DFT results

Task: estimate the GFN1-xTB (tight binding) result for ordered Sn0.25Si0.75 [P3m1].
Answer: volume 24 Å³/atom

Q: What does SevenNet-0 (machine-learned potential) give for Au4In7Sb [R3m]?
A: The volume is 25 Å³/atom.

Q: What does DFT-LDA give for InS [I4/mcm] (external pressure of 2 GPa)?
A: The volume is 22 Å³/atom.
Measurements on InS (Pnnm) at ambient pressure find a volume of 23.29 Å³/atom (diffraction).

Q: What does PET-OMat-S (machine-learned potential) give for ordered Cs0.5K0.5Br [P-3m1]?
A: The volume is 44 Å³/atom.

Q: What does SevenNet-0 (machine-learned potential) give for Mn3Rh2Al3 [P-6m2]?
A: The volume is 15 Å³/atom.

Q: What does DFT (PBE) give for W6Cr6B [Fd-3m]?
A: The volume is 13 Å³/atom.

Task: estimate the PET-OMAD-S (machine-learned potential) result for Hf3Ta2 [P3m1].
Answer: volume 20 Å³/atom

Task: estimate the rev-vdW-DF2 result for ZrCl4 [P2/c].
Answer: volume 27 Å³/atom
Experiment gives it a volume of 27.82 Å³/atom (diffraction).

Task: estimate the r2SCAN meta-GGA result for simple cubic Ge [Pm-3m].
Answer: volume 19 Å³/atom
Experimentally, Ge (Fd-3m) has a volume of 22.63 Å³/atom (298 K, diffraction).

Task: estimate the r2SCAN meta-GGA result for NbAl5 [P-3m1].
Answer: volume 17 Å³/atom

Q: What does DFT (PBE) give for Hg2AsCl [P3m1]?
A: The volume is 32 Å³/atom.

Task: estimate the DFT-LDA result for Mg2ZnCl6 [C2/m] (+1% (100) biaxial strain).
Answer: volume 21 Å³/atom

Q: What does DFT (PBE) give for WCrN2 [P3m1] (remark: doubtful)?
A: The volume is 9 Å³/atom.

Task: estimate the PBE+D3(BJ) result for ordered AlAs0.75Sb0.25 [R3m] (+1% (0001) biaxial strain).
Answer: volume 25 Å³/atom

Q: What does PET-OMat-S (machine-learned potential) give for ZrNiGe2Si2 [F222]?
A: The volume is 16 Å³/atom.

Task: estimate the r2SCAN meta-GGA result for GaBi [R-3m].
Answer: volume 26 Å³/atom